First-principles data

crystal; symmetry; case; theory; least direct gap by G0W0 from r2SCAN [eV]; excess of the least direct gap over the band gap by G0W0 from r2SCAN [eV]; lab value
K2Mg2H3F3; R-3m, rhombohedral; start: r²SCAN; G₀W₀@r²SCAN; 7.84; 0.00; -
NaZn2InTe4; Pmn21, orthorhombic; start: r²SCAN; G₀W₀@r²SCAN; 2.26; 0.00; -
MgIn2Te4; I-42m, tetragonal; start: r²SCAN; G₀W₀@r²SCAN; 1.85; 0.00; -
CsV3O6(SeO3)2; P63, hexagonal; -; G₀W₀@r²SCAN; 4.44; 0.03; -
NaBaPtH5; Imm2, orthorhombic; -; G₀W₀@r²SCAN; 2.47; 0.02; -
NaCaLaN2; P3m1, trigonal; -; G₀W₀@r²SCAN; 2.72; 0.00; -
K2CdTe2; Immm, orthorhombic; start: r²SCAN; G₀W₀@r²SCAN; 1.79; 0.18; -
PbHfO3; R3c, rhombohedral; start: r²SCAN; G₀W₀@r²SCAN; 4.44; 0.00; PbHfO3 (perovskite, Pbam): band gap 3.4 eV (optical measurement)
CdAlBO4; I-4, tetragonal; start: r²SCAN; G₀W₀@r²SCAN; 6.40; 0.48; -
Si3P2; Imma, orthorhombic; start: r²SCAN; G₀W₀@r²SCAN; 1.69; 0.00; -
NaBa4B3P6; Im-3m; start: r²SCAN; G₀W₀@r²SCAN; 2.63; 0.00; -
K2CdO2; Pbcn, orthorhombic; -; G₀W₀@r²SCAN; 3.31; 0.04; -
CaB4O7; R-3, rhombohedral; start: r²SCAN; G₀W₀@r²SCAN; 8.46; 0.00; -
CsTaB2O6; Pmn21, orthorhombic; start: r²SCAN; G₀W₀@r²SCAN; 6.26; 0.39; -
K2MgCl4; I4/mmm; start: r²SCAN; G₀W₀@r²SCAN; 8.59; 0.26; -
CrO3; Ama2, orthorhombic; -; G₀W₀@r²SCAN; 4.31; 0.08; band gap 2.0 eV
CsCdSb; P63/mmc; start: r²SCAN; G₀W₀@r²SCAN; 0.57; 0.00; -
CaAl2Si2-type BaCd2As2; -; start: r²SCAN; G₀W₀@r²SCAN; 1.01; 0.00; band gap 0.73 eV (powder, photoluminescence)
MgSnF4; P-1, triclinic; start: r²SCAN; G₀W₀@r²SCAN; 6.32; 0.12; -
Ca2NCl; R-3m, rhombohedral; -; G₀W₀@r²SCAN; 4.19; 0.00; -
wurtzite BN; -; -; G₀W₀@r²SCAN; 10.81; 3.44; BN (hexagonal (layered), P63/mmc): smallest direct gap 6.42 eV (film, 300 K, photocurrent excitation spectroscopy)
BaCaS2; R-3m, rhombohedral; start: r²SCAN; G₀W₀@r²SCAN; 4.37; 0.50; -
In2(NO2)Cl5; Amm2, orthorhombic; start: r²SCAN; G₀W₀@r²SCAN; 5.07; 0.04; -
GaAs; -; -; G₀W₀@r²SCAN; 1.44; 0.00; band gap 1.43 eV (bulk)
KMgHF2; P4/mmm, tetragonal; start: r²SCAN; G₀W₀@r²SCAN; 9.93; 0.25; -
O3-NaRhO2; R-3m; -; G₀W₀@r²SCAN; 3.08; 0.10; band gap 1.8 eV (298 K, UV-vis diffuse reflectance)
Ra2LaTaO6; I4/m, tetragonal; -; G₀W₀@r²SCAN; 5.38; 0.07; -
Ca3Sb5AsO18; P321; -; G₀W₀@r²SCAN; 4.23; 0.07; -
K2Se3; Cmc21, orthorhombic; start: r²SCAN; G₀W₀@r²SCAN; 2.17; 0.09; -
benitoite-type BaTiSi3O9; -; -; G₀W₀@r²SCAN; 6.19; 0.03; -
ThTi2O6; C2/m; start: r²SCAN; G₀W₀@r²SCAN; 5.23; 0.29; -
Si4OCl4; P2/m, monoclinic; start: r²SCAN; G₀W₀@r²SCAN; 3.29; 0.32; -